F$_6$InSb (R$\bar{3}$)
functional: evGW0@PBEsol
calculated band gap: 5.65 eV

TiSnO4 (I41md)
functional: N12-SX
calculated band gap: 3.50 eV

Au2S (Pn-3m), +1.6% uniaxial strain along [111]
functional: LDA
remark: doubtful: the result may owe much to the strain of another method's geometry
calculated band gap: 1.90 eV

SbScSnTe$_4$ (R3m), +2% uniaxial strain along [0001]
functional: SCAN+rVV10
calculated band gap: 0.48 eV

WTi2ZrC4 (R3m)
functional: HSE06
calculated band gap: 0.00 eV

VSe$_2$ (vanadium diselenide) (P6$_3$/mmc), on the lattice of VS2
functional: r2SCAN+rVV10
calculated band gap: 0.00 eV

AgMgO$_6$Se$_2$ (C2/m), +2.4% uniaxial strain along [100]
functional: HSE12
calculated band gap: 0.00 eV

AlGa$_4$InSb$_6$ (P3m1)
functional: r2SCAN
remark: doubtful: the gap is so narrow that the bands may be crossed or inverted
calculated band gap: 0.13 eV

SrO$_2$ (strontium peroxide) (Cmcm), -1% biaxial strain in the (001) plane
functional: OFR2
calculated band gap: 2.51 eV

AgHf$_2$Mo (Fm$\bar{3}$m)
functional: r2SCAN
calculated band gap: 0.00 eV

BiHfTi$_2$ (P4/mmm), on the lattice of Ti2TaBi
functional: HSE06
calculated band gap: 0.00 eV

ordered Mg$_{0.2}$Cd$_{0.8}$Te (R3m), +1.5% uniaxial strain along [1-100]
functional: PBEsol
calculated band gap: 0.81 eV

SrMgAuGe2 (I-4m2)
functional: BLYP
calculated band gap: 0.00 eV

AlPO$_4$ (aluminum phosphate) (P2$_1$), +1.2% biaxial strain in the (001) plane
functional: LDA
calculated band gap: 5.64 eV
experiment: unstrained AlPO4 (phase not stated): optical gap = 8.1 eV

β-Sn (I41/amd), -0.8% biaxial strain in the (100) plane
functional: LDA
calculated band gap: 0.00 eV
experiment: unstrained Sn (I41/amd): band gap = 0 eV (a metal, no gap)

ordered Zn$_{0.5}$Cd$_{0.5}$Cu$_2$O$_3$ (Pmm2)
functional: HSE06
calculated band gap: 0.00 eV